Calculated properties

Crystal, Symmetry, Case, Functional, Remark, Result, experiment
rhombohedral Al4As2PSb, "R3m, rhombohedral", "(11-20) facet, 4.1 Å thick layer", revTPSS, -, theoretical minimum direct band gap 2.037 eV, -
orthorhombic Rh3Te2, "Cmcm, orthorhombic", "(100) facet, 5.5 Å thick layer", GGA-PBEsol, -, density of states within about 0.2 eV of the Fermi energy 1.034 states/eV per atom, -
wulfenite (MoO4Pb), "I41/a, tetragonal", -, mBJ, -, theoretical widest band gap in the vicinity of the Fermi level 3.165 eV; theoretical ε(lowest unoccupied) − ε(highest occupied) 3.165 eV, -
Li4RhH4, I4/m, "(001) surface, 8.0 Å film", r²SCAN, -, density of states within about 0.2 eV of the Fermi energy 0.163 states/eV per atom, -
monoclinic GaIn3Te4, "Pm, monoclinic", "ultrathin sheet, 1 monolayer", r2SCAN+rVV10, -, theoretical minimum direct band gap 1.754 eV, -
trigonal Si2Sr, "P-3m1, trigonal", -, GGA-PBE, doubtful: it includes the strain energy of another functional's geometry, formation enthalpy -0.4 eV per atom, "Si2Sr (I41/amd): formation enthalpy -120.9 kJ/mol (298 K, Knudsen effusion mass spectrometry and weight loss)"
anatase-type O2Zr, "I41/amd, tetragonal", "(001) facet, 5.3 Å thick layer", optB88-vdW, -, ionisation energy 5.9 eV, -
orthorhombic N2OSi2, "Cmc21, orthorhombic", "V_Si (q = 0) defect, periodic cell with 30 atoms", GGA-PBE, -, total magnetization of the cell 4 μB; largest local magnetic moment (spin contribution) 0.885 μB, -
ZrGeSi, C2/c, "(001) surface, 6.8 Å film", GGA-PBE, doubtful: it includes the strain energy of another functional's geometry, E_surf 1.5 J/m2, -
trigonal SSnTe, "P3m1, trigonal", "ultrathin sheet, 3L", PBEsol+D3, doubtful, E_vac − EF 5.7 eV, -
orthorhombic Si2TiZr, "Pmn21, orthorhombic", "V_Si (q = 0) defect (next to 2 Si, 4 Ti and 3 Zr), 32-atom cell, chemical potentials of the pure elements", GGA-PBEsol, -, E_f 3.1 eV, -
cubic PtZn2, "Fm-3m, cubic", "V_Pt (q = 0) defect, periodic cell with 24 atoms", r²SCAN, -, mean outward displacement of first-shell atoms from the defect site -0.024 angstrom; max. displacement of host atoms 0.024 angstrom, -